At the DFT-r2SCAN level, AgInSe2 [R-3m] (+3.6% shear strain between [0001] and [11-20]) shows a density of electronic states g(E) within roughly 0.2 eV on either side of the Fermi level of 0.118 states/eV per atom, an E$_{strain}$ of -0.338 meV/atom and a τ$_{shear}$ of 0.218 GPa.
According to DFT-r2SCAN, Ba$_4$NiNbO$_8$ [No. 65] has an average volume per atom of 15.4 Å³ per atom.
At the rVV10 level, ZnMoO4 [C2/c] shows a hole effective mass (harmonic mean over directions) of 1.419 m0, a G$_{Hill}$ of 33.92 GPa, a VRH-averaged elastic modulus E of 85.61 GPa and an isotropic Poisson ratio (VRH) of 0.262.
According to SOGGA, CaCuBi [No. 62] has an incompressibility of 57 GPa.
At the rev-vdW-DF2 level, ordered SnSe$_{1.25}$Te$_{0.75}$ [No. 156] shows an average volume per atom of 27.5 Å³ per atom.
At the DFT-PBEsol level, HfCr$_4$Al$_3$ [No. 123] shows an incompressibility of 135 GPa.
According to DFT-r2SCAN, Bi2RuTiO6 [C2/m] has a cell length a of 6.006 angstrom, a lattice parameter b of 5.432 angstrom, a lattice parameter c of 7.813 angstrom, a volumetric mass density of 8.654 g/cm³, a mean distance to the closest neighbouring atom of 2.034 angstrom and a ∠(a, c) of the conventional cell of 93.44 degrees.
According to HSE06+D3, C$_{23}$H$_{25}$NO$_4$ [No. 2] (at 2 GPa) has a calculated min. direct gap of 2.656 eV.
At the DFT-PBEsol level, In$_3$GaPAs$_3$ [No. 8] (-2% biaxial strain in the (001) plane) shows an average volume per atom of 25.5 Å³ per atom.
At the GFN1-xTB (tight binding) level, GaAl$_4$PAs$_4$ [No. 160] (+3.38% shear strain between [1-100] and [11-20]) shows an E$_{strain}$ of 2.669 meV/atom and a τ$_{shear}$ of 1.151 GPa.
At the DFT-r2SCAN level, wurtzite ZnTe [No. 186] shows a conduction-band effective mass of 0.11 m0. Measurements on ZnTe (F-43m) find an electron mass of 0.13 m_e.
According to DFT-r2SCAN, V3InO7 [P21/m] has a net magnetization of 0.36 μB/atom.